Ag3InSe2 (space group R32) was studied in GGA-PBEsol, where its atomic volume equals 21 Å³ per atom. AgAlO2 (space group P63/mmc) (+1.2% biaxial strain in the (11-20) plane) was studied in HSE, where its atomic volume equals 11 Å³ per atom. In experiments on unstrained AgAlO2 (P63/mmc), the volume is 11.09 Å³/atom (diffraction). Within HSE06+D3(BJ), C8H6I4 (space group P-1) (at 3 GPa) is found to have an atomic volume of 14 Å³ per atom. MgLa3N (space group Pmmm) (-2% biaxial strain in the (010) plane) was studied in r²SCAN, where its atomic volume equals 27 Å³ per atom. C6H4F4Br2P2 (space group P-1) was studied in HSE06+D3, where its atomic volume equals 16 Å³ per atom. Nb5MoC3N3 (space group P3m1) was studied in PET-OMat-S (machine-learned potential), where its atomic volume equals 11 Å³ per atom. Within rev-vdW-DF2, alpha-NO2 is found to have an atomic volume of 13 Å³ per atom. In the lab, it shows a volume of 12.94 Å³/atom (100 K, diffraction). Within rVV10, C24H10F24N10Rh2 (space group P-1) (at 0.5 GPa) is found to have an atomic volume of 12 Å³ per atom. As measured, C24H10F24N10Rh2 (P-1) at ambient pressure has a volume of 12.58 Å³/atom (100 K, diffraction). Ti2PdNiSi4 (space group Pm) was studied in GGA-PBEsol, where its atomic volume equals 14 Å³ per atom. In3Ga2AsSb4 (space group R3m) (-0.5% biaxial strain in the (0001) plane) was studied in GGA-PBEsol, where its atomic volume equals 31 Å³ per atom. Within EAM (force field), TiW2Al5 (space group P4/mmm) (+1% uniaxial strain along [110]) is found to have an atomic volume of 17 Å³ per atom. Within SevenNet-0 (machine-learned potential), InBiS2 (space group C2/m) (at 1.5 GPa) is found to have an atomic volume of 26 Å³ per atom. Pd2Ni (space group I4/mmm) (spins alternating (001) planes) was studied in GGA-PBEsol, where its atomic volume equals 13 Å³ per atom. Within r²SCAN, TaNi7 (space group Fm-3m) (+1.5% uniaxial strain along [110]) (remark: doubtful) is found to have an atomic volume of 11 Å³ per atom. Ba2In5Al3 (space group P-4m2) was studied in GGA-PBEsol, where its atomic volume equals 27 Å³ per atom. Within PET-OMat-S (machine-learned potential), Co2Ag2Cu3 (space group I4mm) is found to have an atomic volume of 13 Å³ per atom.